InGaAlP$_3$ (P3m1) by DFT-PBEsol => atomic volume 21.9 Å³ per atom
Pb2SSe (Pmn21) by DFT-PBEsol => atomic volume 27.0 Å³ per atom
CuPt-type Ga$_2$AsSb by DFT-PBE => atomic volume 27.1 Å³ per atom
WC-type NbN (P-6m2) by DFT-PBE => atomic volume 10.9 Å³ per atom; vs measured: volume = 10.44 Å³/atom (diffraction)
barium diazenide (C2/c) by PET-MAD-S 1.6 (machine-learned potential) => atomic volume 18.2 Å³ per atom; vs measured: volume = 18.39 Å³/atom (295 K, diffraction)
Al$_3$Ga$_5$Te$_2$Se$_2$S$_4$ (P1) by DFT-PBEsol (remark: doubtful) => atomic volume 25.7 Å³ per atom
Si3GeO8 (P3) by DFT-PBE => atomic volume 16.7 Å³ per atom
CdZnSe$_2$ (R3m) by PET-OMat-S (machine-learned potential) => atomic volume 26.7 Å³ per atom
InGaAsBi (R3m) by DFT (LDA) => atomic volume 29.0 Å³ per atom
Cd$_2$ZnHgTe$_4$ (Cm) by SevenNet-0+D3(BJ) (machine-learned potential) => atomic volume 33.0 Å³ per atom
HfZr$_3$O$_8$ (I$\bar{4}$2m) by MACE-MPA-0 (machine-learned potential) => atomic volume 11.7 Å³ per atom
KYS$_2$ (R$\bar{3}$m) by DFT-r2SCAN => atomic volume 25.9 Å³ per atom; vs measured: volume = 25.54 Å³/atom (293 K, diffraction)